Calculated properties

PbSi7 (Cm) / PET-OMAD-S (machine-learned potential) / volume per atom 22.0 Å³ per atom
β-strontium disilicide, -0.75% biaxial strain in the (001) plane / PET-OMAD-S (machine-learned potential) / volume per atom 21.8 Å³ per atom [experiment: unstrained SrSi2 (I41/amd): volume = 22.63 Å³/atom (diffraction)]